Computed values

We ran DD-r2SCANH+SOC on LiNbO2 (space group P63/mmc) and found that its computed largest energy gap near the Fermi level is 2.555 eV and its computed E_LUMO − E_HOMO is 2.494 eV.
We ran r2SCAN meta-GGA on mercury replacing sodium (Hg(Na)) in KNa2VO4 (space group I-42m, tetragonal) (1 out of 8) and found that its computed largest energy gap near the Fermi level is 1.731 eV and its computed E_LUMO − E_HOMO is 0.465 eV.
When ZnAl2SnN4 (space group Pm, monoclinic) is calculated with HSE06 hybrid DFT, the computed largest energy gap near the Fermi level is 2.109 eV and the computed E_LUMO − E_HOMO is 2.109 eV.
We ran HSE06 hybrid DFT on silicon replacing arsenic (SiAs) (site 2 of 2) in Al8P5As3 (space group Cm, monoclinic) (8.33% Si doping) (remark: doubtful: the cell isn't fully relaxed) and found that its computed largest energy gap near the Fermi level is 2.044 eV and its computed E_LUMO − E_HOMO is 0.000 eV.
We ran HSE06 hybrid DFT on O substituting for N (site 3 of 7) in Y2Sc3In2N7 (space group R3m) (1 in 21) and found that its computed largest energy gap near the Fermi level is 1.578 eV and its computed E_LUMO − E_HOMO is 0.000 eV.
We ran HSE06 hybrid DFT on Sn substituting for Ga (site 3 of 3) in InGa4Al3P8 (space group Pm) (1 in 8) and found that its computed largest energy gap near the Fermi level is 1.879 eV and its computed E_LUMO − E_HOMO is 0.000 eV.
When Al substituting for Sn (site 2 of 2) in SnTaO3 (space group C2) (1 in 6) is calculated with HSE06 hybrid DFT (remark: doubtful), the computed largest energy gap near the Fermi level is 0.872 eV, the M_tot per cell is 0.000 μB and the highest spin magnetic moment among all atomic sites is 0.000 μB.
When Sn4PtS9Se (space group Cm) is calculated with rVV10, the computed largest energy gap near the Fermi level is 0.867 eV and the computed E_LUMO − E_HOMO is 0.867 eV.
We ran HSE06 hybrid DFT on PbSnS2 (space group R3m, rhombohedral) and found that its computed largest energy gap near the Fermi level is 0.780 eV and its computed E_LUMO − E_HOMO is 0.780 eV. As measured, PbSnS2 (Pnma) has an optical gap of 1.05 eV.
We ran rVV10 on a neutral lithium interstitial (Li(i)) in HgNO3I (space group Pnma, orthorhombic) (periodic cell with 48 atoms) and found that its computed largest energy gap near the Fermi level is 1.791 eV and its computed E_LUMO − E_HOMO is 0.000 eV.
When bismuth replacing antimony (BiSb) (next to 4 Ga) in Ga2AlSb3 (space group P31m, trigonal) (1 out of 18) is calculated with HSE06 hybrid DFT, the computed largest energy gap near the Fermi level is 0.654 eV and the computed E_LUMO − E_HOMO is 0.654 eV.
We ran mBEEF on a neutral nitrogen vacancy defect (VN) (4-fold site) in BaTiN2 (space group P4/nmm, tetragonal) (periodic cell with 32 atoms) and found that its computed largest energy gap near the Fermi level is 0.403 eV and its computed E_LUMO − E_HOMO is 0.000 eV.
When cobalt replacing gallium (CoGa) in zinc blende gallium nitride (space group F-43m, cubic) (1 out of 16) is calculated with HSE06 hybrid DFT, the computed largest energy gap near the Fermi level is 1.649 eV, the computed E_LUMO − E_HOMO is 1.117 eV, the M_tot per cell is 4 μB and the highest spin magnetic moment among all atomic sites is 2.924 μB. Experiment gives undoped GaN (zincblende, F-43m) a band gap of 3.3 eV (0 K).
We ran r2SCAN meta-GGA on a neutral Pd vacancy in RaPdO2 (space group Cmcm) (32-atom cell) (remark: doubtful: the moment doesn't fit the electron count, so bands are partly filled on this k-mesh) and found that its computed largest energy gap near the Fermi level is 1.074 eV and its computed E_LUMO − E_HOMO is 0.000 eV.
When indium replacing cadmium (InCd) (site 1 of 6) in Cd2SSe (space group Pm, monoclinic) (1 out of 12) is calculated with DFT-LDA, the computed largest energy gap near the Fermi level is 0.457 eV and the computed E_LUMO − E_HOMO is 0.000 eV.
We ran r2SCAN0 on ilmenite-type calcium stannate and found that its computed largest energy gap near the Fermi level is 6.123 eV and its computed E_LUMO − E_HOMO is 6.123 eV. Measurements on it find a band gap of 4.4 eV (powder, optical absorption).
We ran HSE06 hybrid DFT on a neutral lithium interstitial (Li(i)) in Ga2AlB5N8 (space group Pm, monoclinic) (periodic cell with 32 atoms) and found that its computed largest energy gap near the Fermi level is 2.653 eV, its computed E_LUMO − E_HOMO is 1.510 eV, its M_tot per cell is 1 μB and its highest spin magnetic moment among all atomic sites is 0.091 μB.
When In2Al2PAs3 (space group Pmm2, orthorhombic) is calculated with r2SCAN+rVV10, the computed largest energy gap near the Fermi level is 1.437 eV and the computed E_LUMO − E_HOMO is 1.437 eV.
When LiScAs2O7 (space group C2, monoclinic) is calculated with r2SCAN+D3(BJ)-ATM, the computed largest energy gap near the Fermi level is 4.680 eV and the computed E_LUMO − E_HOMO is 4.680 eV.
We ran HSE06 hybrid DFT on a neutral oxygen vacancy defect (VO) (site 3 of 3) in alpha-BiSeO3Cl (periodic cell with 24 atoms) and found that its computed largest energy gap near the Fermi level is 3.176 eV and its computed E_LUMO − E_HOMO is 3.176 eV.
We ran M06-2X on tellurium replacing polonium (TePo) in strontium polonide (SrPo) (space group Fm-3m, cubic) (1 out of 16) and found that its computed largest energy gap near the Fermi level is 4.531 eV and its computed E_LUMO − E_HOMO is 4.531 eV.
We ran HISS on SnB2TiO6 (space group R-3, rhombohedral) and found that its computed largest energy gap near the Fermi level is 3.841 eV and its computed E_LUMO − E_HOMO is 3.841 eV.
When zirconium replacing yttrium (ZrY) in YTlSeTe (space group R3m, rhombohedral) (1 out of 7) is calculated with DFT-LDA (remark: doubtful: the moment doesn't fit the electron count, so bands are partly filled on this k-mesh), the computed largest energy gap near the Fermi level is 0.490 eV and the computed E_LUMO − E_HOMO is 0.000 eV.
We ran HSE06 hybrid DFT on MgCdZnSe3 (space group Imm2, orthorhombic) and found that its computed largest energy gap near the Fermi level is 2.322 eV and its computed E_LUMO − E_HOMO is 2.322 eV.